First-principles data

According to DFT-PBEsol, PtZnTiMg (space group F-43m) has a mean density of states in a window of roughly ±0.2 eV centred on E$_{F}$ of 0.488 states/eV per atom, a mean magnitude of the group velocity on the Fermi surface of 2.887 10⁵ m/s, a Hill shear modulus of 52.97 GPa, a Hill-averaged Young's modulus of 140.4 GPa, an intraband plasma frequency ω$_{p}$ (isotropic average) of 2.489 eV and a directionally averaged resistivity–mean free path product of 20.56 10⁻¹⁶ Ω m².

At the TASK level, Cd$_{3}$BaSe$_{4}$ (space group P6$_{3}$/mmc) shows a calculated lowest direct band-gap energy E$_{dir}$ of 1.602 eV.

At the GAM level, Pd$_{3}$Ge$_{2}$ (space group P-3m1) shows a heat of formation of -0.38 eV/atom.

According to r²SCAN+D4, In$_{3}$AlAs$_{2}$Bi$_{2}$ (space group P3m1) (in the unit cell of In$_{3}$AlAs$_{2}$Sb$_{2}$) has a mean density of states in a window of roughly ±0.2 eV centred on E$_{F}$ of 0.083 states/eV per atom.

At the evGW0@r²SCAN level, IrPS (space group P2$_{1}$3) (+2.4% strain applied along the [001] axis) shows a calculated bandgap of 2.26 eV.

At the DFT-PBEsol level, Ti2Ru (space group P-3m1) shows a magnetic moment of 0.25 μB per atom.

At the DFT (LDA) level, SnGeSSe (space group Pmn21) shows a heat of formation of -0.36 eV/atom.

At the MN15 level, B$_{4}$P$_{3}$Sb (space group Amm2) shows a calculated bandgap of 2.58 eV.

According to BLYP+D3(BJ), CClF3 (space group Cmc21) (at 6 GPa) (remark: without LO-TO splitting) has a maximum zone-center phonon frequency (no LO-TO splitting) of 1086 cm⁻¹.

According to AM05, Ag$_{2}$Zn$_{3}$Sr (space group P6/mmm) (in the unit cell of SrAu$_{3}$Ag$_{2}$) has a mean density of states in a window of roughly ±0.2 eV centred on E$_{F}$ of 0.474 states/eV per atom.

At the rigid-ion Morse (force field) level, Sn$_{2}$AlCuO$_{6}$ (space group R3) (pressurized to 8 GPa) (remark: without LO-TO splitting) shows a maximum zone-center phonon frequency (no LO-TO splitting) of 858 cm⁻¹.

At the DFT-r2SCAN level, SnCuPdPt (space group I-4m2) shows a room-temperature resistivity of 8.0 μΩ·cm.

At the PET-OMAD-S+D3(BJ) (machine-learned potential) level, CsAgCaH4 (space group I4mm) (remark: doubtful: it relaxed to a cell whose proportions differ from the given one's by over 8%; without LO-TO splitting) shows a maximum zone-center phonon frequency (no LO-TO splitting) of 1547 cm⁻¹.

At the DFT (LDA) level, RhMnSrAs$_{2}$ (space group F222) shows a magnetic moment of 0.00 μB per atom.

At the DFT-PBEsol level, AlInTiHf (space group P4mm) shows a c$_{13}$ of 74.74 GPa, a c$_{33}$ of 177.7 GPa, a c$_{44}$ of 86.98 GPa, an intraband plasma frequency ω$_{p}$ (isotropic average) of 4.297 eV, a ħω_p,ab of 4.965 eV and a Drude plasma energy ħω_p along the c axis of 2.467 eV.

According to r²SCAN+D3(BJ)-ATM, HfSe2I2 (space group C2/m) has a cell volume per atom of 32.7 Å³/atom.

At the DFT-PBEsol level, Cu$_{3}$RuLa$_{2}$ (space group R-3m) shows a c$_{33}$ of 167.3 GPa, a c$_{44}$ of 45.57 GPa, an intraband plasma frequency ω$_{p}$ (isotropic average) of 3.684 eV, a ħω_p,ab of 3.926 eV, a Drude plasma energy ħω_p along the c axis of 3.143 eV and a directionally averaged resistivity–mean free path product of 13.70 10⁻¹⁶ Ω m².

At the DFT-HSE06 level, CdSbP (space group P3m1) (remark: doubtful: it includes the strain energy of another functional's geometry) shows a heat of formation of 0.16 eV/atom.

At the DFT (LDA) level, NbLi$_{2}$AsO$_{6}$ (space group R-3) (remark: doubtful: it includes the strain energy of another functional's geometry) shows a heat of formation of -2.41 eV/atom.

According to DFT-r2SCAN, hexagonal CdTe ((11-20) plane strained biaxially by +1.5%) has a calculated bandgap of 1.05 eV. In the lab, CdTe (P63mc) shows a band gap of 1.47 eV (film, UV-Vis absorption).

According to SevenNet-0 (machine-learned potential), NiPt$_{2}$CoSi$_{2}$ (space group R3m) (remark: doubtful: it relaxed to a cell whose proportions differ from the given one's by over 8%) has a lowest q = 0 optical phonon frequency ν$_{opt}$ (minus sign if imaginary) of 73.91 cm⁻¹.

At the DFT-r2SCAN level, SrNi2Si2 (space group I4/mmm) (-3.6% biaxial strain in the (001) plane, other dimensions held) (remark: without LO-TO splitting) shows a maximum zone-center phonon frequency (no LO-TO splitting) of 386 cm⁻¹.

According to SevenNet-l3i5 (machine-learned potential), Co$_{2}$CdMgO$_{4}$ (space group R3m) (remark: not the ground state) has a lowest q = 0 optical phonon frequency ν$_{opt}$ (minus sign if imaginary) of 42.87 cm⁻¹.

At the DFT-HSE06 level, Al3B2P3N2 (space group R3m) shows a mean density of states in a window of roughly ±0.2 eV centred on E$_{F}$ of 0.065 states/eV per atom.

At the LDA (VWN) level, Cu2Ga3 (space group P-3m1) (+2.25% uniaxial strain along [0001], other dimensions held) shows a calculated bandgap of 0.00 eV.

According to DFT-r2SCAN, AlIn$_{2}$P$_{2}$Sb (space group Cm) has a cell volume per atom of 26.6 Å³/atom.

At the DFT (LDA) level, Ir2Si3 (space group P63/mmc) shows a mean density of states in a window of roughly ±0.2 eV centred on E$_{F}$ of 0.301 states/eV per atom.

At the LAK level, GaIr$_{2}$Zr (space group P4/mmm) shows a mean density of states in a window of roughly ±0.2 eV centred on E$_{F}$ of 0.317 states/eV per atom.

According to DFT-PBEsol, SnN3Cl (space group P21/m) has a lowest q = 0 optical phonon frequency ν$_{opt}$ (minus sign if imaginary) of -27.14 cm⁻¹, a mean high-frequency relative permittivity of 6.124 and a static refractive index n(0) averaged over directions of 2.475.

At the DFT-r2SCAN level, In$_{2}$NSb (space group P3m1) (in the unit cell of In$_{2}$NAs) shows a lowest q = 0 optical phonon frequency ν$_{opt}$ (minus sign if imaginary) of -27.46 cm⁻¹.

According to DFT-PBEsol, HgSnBaO$_{2}$Cl$_{2}$ (space group Cm) has a total (electronic + ionic) dielectric constant of 17.6.

According to HISS, ordered Hf$_{0.5}$Ti$_{0.5}$Se$_{2}$ (space group C2/m) (in the unit cell of HfSnSe$_{4}$) has a calculated bandgap of 1.14 eV.